PET-MAD (a learned potential that was trained on r2SCAN), at its own relaxed structure and not DFT's run on B1 NaI finished: volume = 33.1 Å³ per atom; vs experiment: volume 33.90 Å³/atom (diffraction)
r2SCAN0 run on α-MnAs in P63/mmc finished: spin moment of Mn = 4.29 μB, spin moment of As = 0.33 μB; vs experiment: ordered moment 3.4 μB (NiAs type, for Mn), ordered moment 0.23 μB (NiAs type, for As, antiparallel to Mn moment, ferromagnetic state, neutron diffraction)
revTPSS run on B2 YIr in Pm-3m finished: spin moment of Ir = 0.00 μB
r2SCAN meta-GGA run on CaMgSi in Pnma finished: calculated band gap = 0.16 eV; vs experiment: band gap 0.26 eV (photoemission)